Calculated properties

Task: estimate the r²SCAN result for PdMoNb (P4/nmm, tetragonal) (biaxially strained by +2% in the (001) plane, cell otherwise fixed) (remark: without LO-TO splitting).
Answer: highest phonon wavenumber at q = 0 (without LO–TO splitting) 251 cm^-1

Task: estimate the r²SCAN+D3(BJ) result for Pt2TiS2Se4 (P3m1, trigonal) (at a pressure of 2 GPa) (remark: without LO-TO splitting).
Answer: highest phonon wavenumber at q = 0 (without LO–TO splitting) 335 cm^-1

Q: What does HSE06 give for GaTiB (P-6m2, hexagonal) (+0.5% biaxial strain parallel to (0001)) (remark: without LO-TO splitting)?
A: The highest phonon wavenumber at q = 0 (without LO–TO splitting) is 631 cm^-1.

Q: What does PBEsol give for CrMoTi2 (Fm-3m, cubic) (remark: not the ground state; without LO-TO splitting)?
A: The highest phonon wavenumber at q = 0 (without LO–TO splitting) is 253 cm^-1.

Q: What does r²SCAN give for HgCd2SeTe2 (Cm, monoclinic) (remark: without LO-TO splitting)?
A: The highest phonon wavenumber at q = 0 (without LO–TO splitting) is 173 cm^-1.

Q: What does HSE06 give for HgMgSe2 (P3m1, trigonal) (remark: without LO-TO splitting)?
A: The highest phonon wavenumber at q = 0 (without LO–TO splitting) is 296 cm^-1.

Q: What does r²SCAN give for Be2SeTe (I-42d) (remark: without LO-TO splitting)?
A: The highest phonon wavenumber at q = 0 (without LO–TO splitting) is 568 cm^-1.

Task: estimate the HSE06 result for In2Ag2SeS3 (C2, monoclinic) (+1% biaxial strain parallel to (001)) (remark: without LO-TO splitting).
Answer: highest phonon wavenumber at q = 0 (without LO–TO splitting) 319 cm^-1

Task: estimate the PBEsol result for Co2CdP2 (I4/mmm, tetragonal) (remark: without LO-TO splitting).
Answer: highest phonon wavenumber at q = 0 (without LO–TO splitting) 480 cm^-1

Task: estimate the PBEsol result for AgBa2NaBr6 (R3, rhombohedral) (at a pressure of 2 GPa) (remark: without LO-TO splitting).
Answer: highest phonon wavenumber at q = 0 (without LO–TO splitting) 222 cm^-1

Q: What does PBEsol give for MnAuCaSi2 (I-4m2, tetragonal) (remark: without LO-TO splitting)?
A: The highest phonon wavenumber at q = 0 (without LO–TO splitting) is 383 cm^-1.

Q: What does PBEsol give for scheelite strontium tungstate ([110] axis strained uniaxially by -1.5%) (remark: without LO-TO splitting)?
A: The highest phonon wavenumber at q = 0 (without LO–TO splitting) is 917 cm^-1.
Experiment gives unstrained SrWO4 (I41/a) a highest zone-centre phonon of 921 cm⁻¹ (room-temperature Raman scattering).

Task: estimate the PET-OMat-S (machine-learned potential) result for BeCd2Se3 (P3m1) (remark: without LO-TO splitting).
Answer: highest phonon wavenumber at q = 0 (without LO–TO splitting) 526 cm^-1

Q: What does MACE-MPA-0 (machine-learned potential) give for Gd5AsSb4 (I4/mmm) (remark: without LO-TO splitting)?
A: The highest phonon wavenumber at q = 0 (without LO–TO splitting) is 163 cm^-1.

Q: What does HSE06 give for MgTeO4 (I-4) (remark: without LO-TO splitting)?
A: The highest phonon wavenumber at q = 0 (without LO–TO splitting) is 904 cm^-1.

Task: estimate the HSE06 result for CuPdPtHf (I-4m2, tetragonal) (biaxially strained by +2.4% in the (001) plane, cell otherwise fixed) (remark: without LO-TO splitting).
Answer: highest phonon wavenumber at q = 0 (without LO–TO splitting) 160 cm^-1